At the r²SCAN level, AlIn3PSb3 (R3m) shows a lowest optical phonon frequency at Γ (imaginary shown as negative) of 45.29 1/cm.
According to HSE06@PBE, the sodium barium bismuth oxide NaBa4Bi3O (I4/mcm) (+3% uniaxial strain along [001]) has a calculated Eg (direct) of 1.182 eV.
According to PBE0@PBE, the indium gallium nitride InGaN2 (Pmn2_1) (+1% biaxial strain in the (001) plane) has a calculated Eg (direct) of 1.906 eV. In the lab, In0.5Ga0.5N (alloy, wurtzite, P63mc) shows a band gap of 1.75 eV (film, 295 K, optical absorption).
According to EAM (force field), intermetallic Mo3Co (P4/mmm) has a Hill shear modulus of 98.51 GPa, a Hill Young's modulus EH of 253.9 GPa, an elastic tensor component C11 of 329.2 GPa, an elastic tensor component C12 of 120.9 GPa, an elastic tensor component C13 of 139.6 GPa and an elastic tensor component C33 of 347.7 GPa.
At the r²SCAN level, Pd2GeSi (Pmn2_1) (-0.75% biaxial strain in the (001) plane) shows a longest Ge bond length in the first coordination shell of 2.838 Å and a strain perpendicular to the (001) plane of 0.800 %.
According to PBE+D3(BJ), the niobium tungsten molybdenum sulfide NbW2MoS8 (Pmm2) has an enthalpy of formation of -1.0 eV/atom.
According to GGA-PBEsol, ScInN2 (R-3m) (+1.5% uniaxial strain along [0001]) has a calculated Eg (direct) of 2.112 eV.
At the GGA-PBEsol level, intermetallic Zr3TiGaAl3 (Pm) (remark: doubtful: it includes the strain energy of another functional's geometry) shows an enthalpy of formation of -0.5 eV/atom.